Computed values

DFT (r2SCAN) run on 1T-TiSe2 (P-3m1, trigonal), biaxially strained by +3% in the (0001) plane finished: DOS within ~0.2 eV of E_F = 0.198 states/eV per atom, average band velocity magnitude at E_F = 3.224 10⁵ m/s
DFT-PBE run on ZrTi3Si4 (Pm), -3% biaxial strain in the (001) plane, other dimensions held finished: average nearest-neighbour interatomic distance = 2.460 Å, min. Si–1NN distance = 2.357 Å, longest Si bond length in the first coordination shell = 2.836 Å
DFT-PBEsol run on TiV3O8 (Cmmm, orthorhombic) finished: magnetization M = 0.25 μB per atom
DFT (r2SCAN) run on Ge3Sb4 (P6_3/m, hexagonal) finished: volume per atom = 33.9 A^3/atom
Stillinger-Weber (force field) run on MoSeTe, two-dimensional (2D) nanosheet, +1% in-plane biaxial strain finished: softest optical mode frequency at q = 0 (negative if unstable) = 136.4 cm-1
DFT-PBE run on GaAlPSb (P3m1) finished: softest optical mode frequency at q = 0 (negative if unstable) = 37.99 cm-1
DFT-PBE run on Li2TaNbO6 (R-3, rhombohedral), biaxially strained by +2.4% in the (0001) plane finished: ε_zz (z normal to the (0001) plane) = -1.626 %
MACE-MPA-0 (machine-learned potential) run on SnSi3O8 (Cmmm, orthorhombic) finished: E_f = -2.43 eV atom⁻¹
RPBE run on NaCuSe (P4/nmm, tetragonal), uniaxial strain ∥ [110]: +1.2% finished: softest optical mode frequency at q = 0 (negative if unstable) = 62.21 cm-1
DFT (r2SCAN) run on TaWMoN3 (Amm2, orthorhombic) finished: E_f = -0.66 eV atom⁻¹
PW91 run on Ti3Ta3Al2C4 (P-3m1) finished: DOS within ~0.4 eV of E_F = 0.315 states/eV per atom
GFN1-xTB (tight binding) run on WMoS4 (Pm, monoclinic) finished: theoretical energy band gap = 1.43 eV; vs experimental value: WMoS4 (alloy, P63/mmc): band gap 1.4 eV (photoluminescence at ambient conditions)